We ran PET-OMat-S (machine-learned potential) on PbAlCr$_{4}$C$_{2}$ (P-6m2) (remark: without LO-TO splitting) and found that its maximum zone-center phonon frequency (no LO-TO splitting) is 621 cm⁻¹.

We ran PET-OMat-S (machine-learned potential) on NiPt$_{3}$Ge$_{2}$Si$_{2}$ (Pm) (remark: without LO-TO splitting) and found that its maximum zone-center phonon frequency (no LO-TO splitting) is 345 cm⁻¹.

We ran MACE-MPA-0 (machine-learned potential) on ScIn2GaO6 (R3) (+1% biaxial strain in the (0001) plane) and found that its strain energy is 2.407 meV atom⁻¹ and its avg. in-plane stress (+ = tension) is 3.180 GPa.

We ran DFT-PBE on MgZn2CdO4 (Pm) and found that its atomic volume is 13.5 Å3/atom.

When a two-dimensional structure of titanium disulfide (using the SnS$_{2}$ cell parameters) is calculated with PW91, the calculated band gap is 0.65 eV.

When CsCl-type AlPd (-1% (110) biaxial strain) is calculated with DFT-PBEsol, the near-Fermi-level density of states (DOS, window half-width ≈ 0.2 eV) is 0.308 states/eV per atom, the average Fermi velocity is 10.63 10⁵ m/s, the strain energy is 2.415 meV atom⁻¹ and the avg. in-plane stress (+ = tension) is -2.853 GPa.

When Al$_{2}$GaN$_{3}$ (C222) (at a pressure of 5 GPa) is calculated with DFT-PBEsol, the hole conductivity effective mass (directional harmonic mean) is 0.624 m_e.

When Ti$_{2}$CaSrO$_{6}$ (P4mm) (+3.6% equibiaxial strain in (001), other strain components zero) is calculated with DFT-r2SCAN (remark: doubtful), the hole conductivity effective mass (directional harmonic mean) is 1.296 m_e.

When BaSbCl (Cc) is calculated with DFT-PBE (remark: without LO-TO splitting), the maximum zone-center phonon frequency (no LO-TO splitting) is 116 cm⁻¹.

We ran DFT-PBE on Co$_{6}$TiGe$_{3}$Si$_{3}$ (P3m1) (-1% (0001) biaxial strain) and found that its (0001) out-of-plane strain is 0.576 %.

When NiCoFe$_{2}$B$_{4}$ (Pm) (+2% (001) biaxial strain) is calculated with vdW-DF, the net magnetization is 0.14 Bohr magnetons per atom.

When Fe3CoNi2 (Pmmm) (at 5 GPa) is calculated with DFT-PBE, the atomic volume is 11.1 Å3/atom.

We ran PBE+D3(BJ) on Sc$_{2}$Sb$_{2}$Te$_{3}$ (R-3m) (using the Sc$_{2}$Bi$_{2}$Te$_{3}$ cell parameters) and found that its ⟨d$_{NN}$⟩ is 2.944 Å and its average distance from the Sb site to its 12 nearest neighbors is 3.575 Å.

We ran DFT-HSE06 on GaAl3N4 (Cm) (Cm order with 46% unlike pairs) and found that its calculated band gap is 4.92 eV. As measured, Al0.75Ga0.25N (alloy, wurtzite, P63mc) has a band gap of 5.25 eV (film, 300 K, deep-UV photoluminescence).

We ran DFT (LDA) on Zn$_{2}$Be$_{2}$S$_{3}$Se (P3m1) and found that its calculated smallest direct gap is 2.775 eV.

When rock-salt GeC (Fm-3m) (-3% biaxial strain in the (001) plane) is calculated with DFT-r2SCAN, the calculated density is 7.033 g/cm3, the ⟨d$_{NN}$⟩ is 2.109 Å, the d$_{min}$(C–first shell) is 2.109 Å, the largest C–ligand distance in the first coordination shell is 2.247 Å and the (001) out-of-plane strain is 3.343 %.